Computed values

r²SCAN run on InWO4 (space group P2/c) finished: bulk modulus B = 137 GPa
r²SCAN run on monoclinic Zr2Ti2Co2In5 (space group P2/m) finished: bulk modulus B = 100 GPa
r2SCAN+rVV10 run on tetragonal CuIn2PS2 (space group I-4m2) finished: bulk modulus B = 74 GPa
r²SCAN run on orthorhombic La3Pd2Al9 (space group Imm2) finished: bulk modulus B = 77 GPa
r²SCAN run on ThSc2 (space group R-3m) finished: bulk modulus B = 54 GPa
r2SCAN+rVV10 run on cubic magnesium germanide finished: bulk modulus B = 57 GPa; vs experiment: bulk modulus 54.6 GPa (single crystal, from measured single-crystal elastic constants)
r²SCAN run on rhombohedral La2MgRuO6 (space group R-3) finished: bulk modulus B = 167 GPa
r²SCAN run on trigonal VRu15B24 (space group P3m1) finished: bulk modulus B = 310 GPa